With G₀W₀@r²SCAN, plus r²SCAN's shift by spin-orbit coupling, we obtain for orthorhombic NaBaP3O9 (P212121) (at the r2SCAN geometry) a calculated least direct gap of 9.26 eV.
With RPBE, we obtain for BiTeCl (P63mc) a lattice constant a of 4.366 Å and a lattice constant c of 15.870 Å. Measurements on it find a = 4.245, c = 12.399 Å (hexagonal layered low-pressure phase, single crystal, single-crystal XRD).
With DD-r²SCANH with spin-orbit coupling, we obtain for zircon-type YPO4 (at the r2SCAN geometry) a calculated least direct gap of 9.90 eV. Experiment gives it an optical gap of 8.55 eV (powder, 7 K, exciton peak in VUV luminescence excitation spectrum).
Calculations on orthorhombic IrSi with GGA-PBE yield a lattice constant a of 5.572 Å, a lattice constant b of 3.277 Å and a lattice constant c of 6.304 Å. As measured, it has a = 5.558, b = 3.211, c = 6.273 Å (diffraction, on the paper's own axes).
Calculations on cubic Cs2AgBiBr6 with r²SCAN0 (remark: without LO-TO splitting) yield a top optical phonon of 181 cm-1. In the lab, it shows a highest zone-centre phonon of 177.3 cm⁻¹ (single crystal, multi-wavelength Raman spectroscopy).
Calculations on orthorhombic Ba2HgS5 (Pnma) with vdW-DF-cx yield a calculated band gap of 1.63 eV.
With BEEF-vdW, we obtain for α-Fe2O3 (R-3c) a spin moment of Fe of 3.46 μB. When it is measured, the ordered moment is 5 μB (α, corundum, for Fe).
Calculations on cubic KTaO3 (Pm-3m) with PBE0 yield a volume of 12.7 Å³/atom. As measured, KTaO3 (Pm-3m) has a volume of 12.69 Å³/atom (298 K, diffraction).
Calculations on FePS3 (C2/m) with GGA-PBE (remark: the highest of several in any direction) yield a LO phonon at Γ of 563 cm⁻¹.
Calculations on LiN3 (C2/m) with r²SCAN+D4, Reuss's bound, as under hydrostatic pressure yield a bulk modulus of 37 GPa. When LiN3 (C2/m) is measured, the bulk modulus is 19.1 GPa (equation of state).
With LC-ωPBE, we obtain for vacancy-ordered double perovskite Cs2TeBr6 (Fm-3m) (structure from r2SCAN with the rVV10 vdW correction) a calculated least direct gap of 6.97 eV.
With RPBE, we obtain for B1 LiCl a static permittivity of 22.8. Experimentally, it has a static permittivity of 11.05 (static).